DFT results

crystal & space group & system & method & remark & result & measured \\
\hline
orthorhombic Cu₂Ag & Cmcm, No. 63 & - & MACE-MPA-0 (machine-learned potential) & without LO-TO splitting & highest-frequency Γ mode without LO–TO splitting 201 cm^-1 & - \\
TiCo3Ni5 & Imm2 & - & DFT-r2SCAN & doubtful & formation enthalpy -0.12 eV per atom & - \\
rhombohedral ordered Al₀.₅Ga₁.₅O₃ & R3, No. 146 & +2% (0001) biaxial strain & HSE06@PBE & - & calculated smallest direct gap 4.763 eV & Al0.5Ga1.5O3 (alloy, monoclinic beta, C2/m): band gap 5.15 eV (film, XPS energy loss onset) \\
triclinic C₅H₉NO₃S & P1, No. 1 & at 4.5 GPa & rVV10 & - & lowest q = 0 optical phonon frequency ν_opt (minus sign if imaginary) 99.77 cm^-1 & - \\